r2SCAN run on MnMoB2 (space group Amm2) finished: mean atomic volume = 9.6 Å³ per atom
r²SCAN+rVV10 run on AuThSi (space group P-6m2) finished: mean atomic volume = 22.1 Å³ per atom; vs expt.: volume = 21.81 Å³/atom (diffraction)
HSE06 run on MgZn3O4 (space group P3m1) finished: mean atomic volume = 11.9 Å³ per atom
r2SCAN run on YbRu2Si2 (space group I4/mmm) finished: mean atomic volume = 16.5 Å³ per atom
r²SCAN+rVV10 run on InCs3P2 (space group Ibam) finished: mean atomic volume = 37.0 Å³ per atom; vs expt.: InCs3P2 (P-1): volume = 38.09 Å³/atom (diffraction)
r²SCAN+rVV10 run on KH3TeO4 (space group P21) finished: mean atomic volume = 13.4 Å³ per atom
r²SCAN+rVV10 run on Mg3WO6 (space group R3) finished: mean atomic volume = 10.4 Å³ per atom
PBE0 run on Li2O (space group Fm-3m) finished: mean atomic volume = 7.9 Å³ per atom; vs expt.: volume = 8.18 Å³/atom (diffraction)
r2SCAN run on Ru7Ti5Sb3 (space group R3m) finished: mean atomic volume = 15.8 Å³ per atom
r2SCAN run on ThAs (space group P63/mmc) finished: mean atomic volume = 28.1 Å³ per atom; vs expt.: ThAs (Fm-3m): volume = 26.62 Å³/atom (diffraction)
HSE06 run on BiSrO2I (space group Cmcm) finished: mean atomic volume = 23.3 Å³ per atom; vs expt.: volume = 22.80 Å³/atom (diffraction)
r2SCAN run on SnMn3H (space group Pm-3m) finished: mean atomic volume = 13.0 Å³ per atom
r2SCAN run on IrCa3C4 (space group C2/m), NM calculation finished: mean atomic volume = 16.1 Å³ per atom
r²SCAN+rVV10 run on ScBr3Cl6 (space group R-3) finished: mean atomic volume = 31.4 Å³ per atom
vdW-DF3-opt2 run on InPd2Zr2Sb (space group I-42d) finished: mean atomic volume = 21.3 Å³ per atom
r²SCAN+rVV10 run on Na3PO2S2 (space group Cm) finished: mean atomic volume = 17.9 Å³ per atom; vs expt.: Na3PO2S2 (Pbca): volume = 18.17 Å³/atom (diffraction)
r2SCAN run on HgCaSrSbAs (space group Cmc21) finished: mean atomic volume = 29.6 Å³ per atom
PBE run on Ag3Yb (space group Pmmn) finished: mean atomic volume = 20.9 Å³ per atom
r²SCAN+rVV10 run on GaAsO4 (space group C2221) finished: mean atomic volume = 14.0 Å³ per atom; vs expt.: GaAsO4 (P3121): volume = 13.61 Å³/atom (173 K, diffraction)
r²SCAN+rVV10 run on CrSBr (space group I41md) finished: mean atomic volume = 21.2 Å³ per atom
r²SCAN+rVV10 run on Li2BaAs2 (space group I4/mmm) finished: mean atomic volume = 21.7 Å³ per atom
r2SCAN run on CuLa2 (space group C2/m) finished: mean atomic volume = 29.9 Å³ per atom
PBEsol run on CuNiLi2P2 (space group P-4m2) finished: mean atomic volume = 13.0 Å³ per atom
r2SCAN run on Hg2PdSr (space group Cmcm) finished: mean atomic volume = 24.0 Å³ per atom